DFT results

According to DFT (r2SCAN), ZrMgSc (space group P4/nmm) has an enthalpy of formation of 0.00 eV atom⁻¹.
According to DFT (r2SCAN), C15 Zn2Mg (space group Fd-3m) has an enthalpy of formation of -0.15 eV atom⁻¹. Experiment gives Zn2Mg (P63/mmc) a formation enthalpy of -41.4 kJ/mol (298 K, acid solution calorimetry).
According to r2SCAN+U, LiMoO2 (space group R-3m) has an enthalpy of formation of -2.06 eV atom⁻¹.
According to DFT (r2SCAN), Sn2NbHf6 (space group P-62m) has an enthalpy of formation of -0.20 eV atom⁻¹.